CdSr₂O₃ (space group Imm2), (001) biaxial strain, ε = +1.6%
functional: r²SCAN
remark: without LO-TO splitting
ω_max(Γ): 465 cm^-1

LaSc2In2Ga (space group I4/mmm)
functional: r²SCAN
cell volume per atom: 23.8 Å3/atom

α-SnS (space group Pnma), -2% uniaxial strain along [001]
functional: optPBE-vdW
cell volume per atom: 26.0 Å3/atom
experiment: unstrained SnS (Pnma): volume = 24.19 Å³/atom (diffraction)

WRuRhPt (space group Pmmm)
functional: r²SCAN
cell volume per atom: 14.4 Å3/atom

CaS3 (space group Aea2)
functional: r²SCAN
remark: without LO-TO splitting
ω_max(Γ): 494 cm^-1

HfS2 (space group R-3m)
functional: vdW-DF2
cell volume per atom: 24.8 Å3/atom

ZrCdF₆ (space group Fm-3m)
functional: DD-RSH-CAM
calculated lowest direct band-gap energy E_dir: 13.23 eV

PtIrNb₆ (space group Pm-3)
functional: LAK
remark: doubtful: it includes the strain energy of another functional's geometry
enthalpy of mixing ΔH_mix from the Pm-3n end members Nb₃Pt and Nb₃Ir: -0.396 meV/atom